Simulation summary

With GGA-PBEsol, we obtain for ordered MnIn0.5Ga0.5 (P4/mmm, No. 123) (remark: without LO-TO splitting) a highest Γ-point phonon frequency of 260 cm⁻¹.

Calculations on AlGa2N2As (P3m1, No. 156) (under an applied pressure of 2 GPa) with GGA-PBEsol (remark: without LO-TO splitting) yield a highest Γ-point phonon frequency of 690 cm⁻¹.

Calculations on NbSiSb (P4/nmm) with r²SCAN (remark: without LO-TO splitting) yield a highest Γ-point phonon frequency of 379 cm⁻¹.

Calculations on pyrite-type SnO2 (Pa-3) (+0.75% shear strain between [110] and [001]) with HISS (remark: without LO-TO splitting) yield a highest Γ-point phonon frequency of 704 cm⁻¹. In experiments on unstrained SnO2 (rutile (cassiterite), P42/mnm), the highest zone-centre phonon is 773 cm⁻¹ (Raman).

With GGA-PBEsol, we obtain for GaSc2BP4 (Pm) (remark: without LO-TO splitting) a highest Γ-point phonon frequency of 660 cm⁻¹.

With GGA-PBEsol, we obtain for Sr2GeO4 (Fddd) (remark: without LO-TO splitting) a highest Γ-point phonon frequency of 722 cm⁻¹.

With DFT-LDA, we obtain for BaCu2 (Fd-3m) (remark: without LO-TO splitting) a highest Γ-point phonon frequency of 134 cm⁻¹.

With r²SCAN, we obtain for SnCu2Te3 (Imm2, No. 44) (+1.6% biaxial (001) strain at constant perpendicular cell length) (remark: without LO-TO splitting) a highest Γ-point phonon frequency of 176 cm⁻¹.

With GGA-PBEsol, we obtain for Y2Sc3N5 (I4/mmm, No. 139) (remark: without LO-TO splitting) a highest Γ-point phonon frequency of 626 cm⁻¹.

With r²SCAN+D3(BJ), we obtain for wolframite-type scandium tantalate (under uniaxial strain of +2% in the [100] direction) (remark: without LO-TO splitting) a highest Γ-point phonon frequency of 830 cm⁻¹.

With rVV10, we obtain for 1T-tantalum diselenide (under uniaxial strain of +1.6% in the [11-20] direction) (remark: without LO-TO splitting) a highest Γ-point phonon frequency of 247 cm⁻¹.

Calculations on CsCuSe (Cmcm) (+2.4% uniaxial strain along [100]) with HSE (remark: without LO-TO splitting) yield a highest Γ-point phonon frequency of 326 cm⁻¹.

Calculations on SZO (R3c, No. 161) with rigid-ion Morse (force field) (remark: without LO-TO splitting) yield a highest Γ-point phonon frequency of 939 cm⁻¹.

Calculations on titanium dioxide(B) (C2/m, No. 12) (under uniaxial strain of +0.5% in the [001] direction) with r²SCAN (remark: without LO-TO splitting) yield a highest Γ-point phonon frequency of 847 cm⁻¹. As measured, TiO2 (C2/m) has a highest zone-centre phonon of 857 cm⁻¹ (nanostructure, Raman spectroscopy).

With GGA-PBEsol, we obtain for GaSc4As5 (Imm2, No. 44) (remark: without LO-TO splitting) a highest Γ-point phonon frequency of 280 cm⁻¹.

With GGA-PBEsol, we obtain for GaAg3Sr (I4mm, No. 107) (remark: without LO-TO splitting) a highest Γ-point phonon frequency of 189 cm⁻¹.

With r²SCAN, we obtain for TaSi3Ge4 (Pm, No. 6) (remark: without LO-TO splitting) a highest Γ-point phonon frequency of 442 cm⁻¹.

Calculations on Al2AgCuCo4 (Cmmm, No. 65) (+1.5% biaxial strain parallel to (001)) with PET-OMat-S (machine-learned potential) (remark: without LO-TO splitting) yield a highest Γ-point phonon frequency of 328 cm⁻¹.

Calculations on TaCu3S2Te2 (Cmm2, No. 35) (under an applied pressure of 4 GPa) with r²SCAN (remark: without LO-TO splitting) yield a highest Γ-point phonon frequency of 407 cm⁻¹.

With r²SCAN, we obtain for GaRh5CoMo (Pmmm, No. 47) (remark: without LO-TO splitting) a highest Γ-point phonon frequency of 252 cm⁻¹.

Calculations on Li2GeSe3 (Imm2, No. 44) with PET-OMAD-S (machine-learned potential) (remark: without LO-TO splitting) yield a highest Γ-point phonon frequency of 370 cm⁻¹.

Calculations on SnIn2AgSr (I4mm, No. 107) with GGA-PBEsol (remark: without LO-TO splitting) yield a highest Γ-point phonon frequency of 176 cm⁻¹.

Calculations on inverse spinel magnesium orthostannate (Imma, No. 74) with r²SCAN (remark: without LO-TO splitting) yield a highest Γ-point phonon frequency of 658 cm⁻¹.

Calculations on Cd4BeSeTe4 (I-4m2) with HSE (remark: without LO-TO splitting) yield a highest Γ-point phonon frequency of 431 cm⁻¹.